r²SCAN run on zinc-blende TiSb finished: volume = 30 Å³/atom; vs experiment: TiSb (P63/mmc): volume = 22.91 Å³/atom (diffraction)
MACE-MPA-0 (machine-learned potential) run on Zr₃GeO₈ (P2/m) finished: shear modulus (Hill average) = 83.70 GPa, Young's modulus (Hill average) = 219.1 GPa, Poisson's ratio (Hill average) = 0.309, longitudinal speed of sound in a polycrystal = 7.568 km/s, transverse speed of sound in a polycrystal = 3.981 km/s, elastic Debye temperature = 572.2 K
HSEsol run on Ba₂CuO₂Cl (R-3m), +2% isotropic strain within the (0001) plane finished: calculated band gap = 3.8 eV
GGA-PBEsol run on Ba₂ZrNbO₆ (P4/mmm), (100) biaxial strain, ε∥ = -2.4%, ε⊥ = 0 finished: density of states within about 0.2 eV of the Fermi level = 0.195 states/eV per atom, energy relative to the unstrained cell = 24.27 meV/atom, mean in-plane stress, positive in tension = -11.88 GPa
optB86b-vdW run on MgScGaO4 (R3m), +4.5% uniaxial strain along [0001] finished: volume = 12 Å³/atom
DFT-LDA run on MgHgS₂ (R3m), -3% isotropic strain within the (0001) plane finished: calculated band gap = 0.8 eV
MACE-MPA-0 (machine-learned potential) run on Co₂PdPtCu₄ (P4mm) finished: volume = 13 Å³/atom
GGA-PBE run on AlBN2 (R3m), +2% biaxial strain in the (0001) plane, other dimensions held (remark: doubtful) finished: hole mass (harmonic mean over directions) = 0.656 m_e
r2SCAN+D3(BJ) run on MoReS2Se2 (P-6m2) (remark: doubtful: it includes the strain energy of another functional's geometry) finished: energy of formation = -0.6 eV/atom
MACE-MPA-0 (machine-learned potential) run on AlInO3 (R-3c), +2% biaxial strain in the (0001) plane finished: volume = 11 Å³/atom
PET-MAD-S 1.6 (machine-learned potential) run on anatase TiO2 (I41/amd) finished: volume = 11 Å³/atom; vs experiment: volume = 11.36 Å³/atom (diffraction)
SevenNet-l3i5 (machine-learned potential) run on PbCdSnTe4 (R3m) finished: energy of formation = -0.2 eV/atom
SevenNet-l3i5 (machine-learned potential) run on In₂CO (R-3m), uniaxial strain ∥ [0001]: -2.4% finished: energy relative to the unstrained cell = 3.649 meV/atom, uniaxial stress, positive in tension = -3.444 GPa
GGA-PBEsol run on Ba2NbSnO6 (I4/m) finished: energy of formation = -2.6 eV/atom
GGA-PBEsol run on EuSrTi2O6 (I-42m), +2% biaxial strain in the (100) plane, other dimensions held finished: largest spin moment on one atom = 6.439 μB, energy relative to the unstrained cell = 12.01 meV/atom, mean in-plane stress, positive in tension = 8.261 GPa
GGA-PBEsol run on Hf₂Zr₂NbC₃N₂ (Imm2) finished: density of states within about 0.2 eV of the Fermi level = 0.275 states/eV per atom